r²SCAN+rVV10 run on K₂Cd₂O₃ [P2₁/c] finished: magnetization M = 0.0 μ_B/atom
vdW-DF-cx run on SmSCl [Pmmn] finished: atomic volume = 27 A^3/atom
Our DFT code (PBE, 216 sites) run on NV⁻ in 3C-SiC with side Sn and back Sn at (+2, +2, 0)% strain finished: ZFS parameter D = 892.6 MHz, rhombic zero-field splitting = 30.0 MHz, a_iso(¹³C) at C1 = 104 MHz, dipolar hf parameter b (¹³C, C1) = 18.6 MHz
GGA-PBE run on Zr3In [Pm-3m], (110) surface finished: E_surf = 1.7 J/m^2
VASP (PBE, initial state) run on NC–Si–O–Si–H dimers at +0.5% strain finished: N 1s core-level shift = -0.49 eV, ΔBE(Si 2p, left atom) = 0.77 eV
r²SCAN run on SmCdSn [P6₃/mmc] (remark: 4f levels left out) finished: computed Eg = 0.0 eV
r²SCAN+rVV10 run on RhTlGe [P4/nmm], no spin finished: E_form = -0.2 eV atom⁻¹
r²SCAN+rVV10 run on Th₂Ni₂In [P4/mbm], (110)-oriented surface, no spin finished: E_surf = 1.7 J/m^2
r²SCAN+rVV10 run on EuCu2Te2 [P-3m1], face: (0 0 1) finished: relative area of the {0001} form in the equilibrium morphology = 26 %
VASP (PBE, rigid bands) run on H/Si₄/Br at −1.5% strain and a hole density of 2×10¹³ cm⁻² finished: bandgap Stark shift = -89 meV, capacitance-equivalent thickness t_CET = 1.77 nm
r²SCAN run on RaBaPt₂Si₂ [P2₁] finished: crystal density = 8.84 g/cc, decomposition energy ΔEd (compound minus competing phases) = 2 meV atom⁻¹, energy of cohesion = 5.04 eV atom⁻¹, DOS(EF) = 0.21 per eV per atom
r²SCAN run on ScPO₄ [Cmcm], no spin finished: E_form = -3.1 eV atom⁻¹
VASP (PBEsol, Makov-Payne) run on O in Al29Ga14In5N48 finished: energy depth of the (+/−) defect level = -0.232 eV, effective electron correlation energy U = 0.541 eV, vertical ionization energy of the defect = 0.522 eV
ΔSCF r²SCAN with Berry-phase dipoles run on NV⁻ in 3C-SiC with cap Sn+Sn+Sn at (−2, −2, +2)% strain finished: permanent dipole moment change Δμz = 1.04 D
VASP (LDA) run on Hg displaced from its lattice site in GaSb at −1% strain finished: displacement threshold = 6.71 eV, incident-electron energy threshold for knock-on damage = 431 keV, Frenkel pair formation energy = 2.89 eV, energy barrier to the displaced atom's return = 0.169 eV
r²SCAN+rVV10 run on LiB [R-3m] finished: magnetization M = 0.0 μ_B/atom
r²SCAN run on PuPd₂Si₂ [I4/mmm] finished: crystal density = 9.87 g/cc, decomposition energy ΔEd (compound minus competing phases) = -65 meV atom⁻¹, energy of cohesion = 4.99 eV atom⁻¹, DOS(EF) = 0.85 per eV per atom
VASP (PBEsol, Makov-Payne) run on Si-doped Al₃₅Ga₁₀B₃N₄₈ under +1% strain finished: energy depth of the (+/−) defect level = 0.0500 eV, vertical ionization energy of the defect = 1.82 eV
GGA-PBE run on Rb3Cu4Se4 [C2/m] finished: E_form = -0.6 eV atom⁻¹
HSE run on Ga₂UO₆ [P-31m] finished: computed minimum direct band gap = 3.30 eV
r²SCAN run on Zr₂Co [I4/mcm] finished: magnitude of the spin polarization at the Fermi level = 15 %
r²SCAN run on K2ZnF4 [Fd-3m] finished: atomic volume = 17 A^3/atom; vs measured: K2ZnF4 (I4/mmm): volume = 15.42 Å³/atom (diffraction)
Our DFT code (PBEsol) run on Si: silicon with 2 B, 1 F and 1 H added, and 1 Si removed, in charge state −1, structure 87a6b8 finished: energy difference ΔE with respect to the starting configuration = -1.37 eV
an optimally tuned hybrid (PBE-based, with a spin-orbit correction) run on Pb(AsF₆)F₃ [C2/c] finished: excess of the minimum direct energy gap over Eg as predicted by the optimally tuned hybrid = 0.03 eV
Our DFT code (r²SCAN) run on GaSb with 40% AlSb, doped with 10^19.1 cm⁻³ Be, grown at 520 °C with anion share 1 and 10^−3 bar of hydrogen, annealed at 350 °C finished: log10 p (cm^-3) = 19.10, acceptor level EA = 0.0177 eV, solid solubility as log10(atoms/cm³) = 20.31, supersaturation (μ − μ_sat) = -0.478 eV
VASP (PBEsol) run on Ge, doped with 10^20.07 cm⁻³ Ga, grown at 800 °C finished: log10 p (cm^-3) = 20.07
GGA-PBE run on BaLa3PbBi [P4/nmm] finished: E_form = -0.6 eV atom⁻¹
r²SCAN run on Cs₂Zr₁₁NbTe₈ [Cmmm] finished: magnetization M = 0.0 μ_B/atom
GGA-PBE run on HO-Si(O)-S-Si-SH dimer model with +0.5% imposed strain finished: E_strain + E_steric = 1.03 eV per dimer, IE = 5.02 eV
r²SCAN run on Ru: the Ru(0001) surface with 2 C and 2 O added, structure e8f01d finished: energy difference ΔE with respect to the starting configuration = -1.16 eV
r²SCAN+rVV10 run on fcc PdH finished: atomic volume = 9 A^3/atom; vs measured: volume = 8.12 Å³/atom (diffraction)
effective-mass theory with HSE06 parameters and dopant level run on Cd-doped GaAs (1.3×10¹⁴ cm⁻³) under +0.315% strain finished: dopant ionization energy = 26.6 meV, rms radial extent = 3.68 nm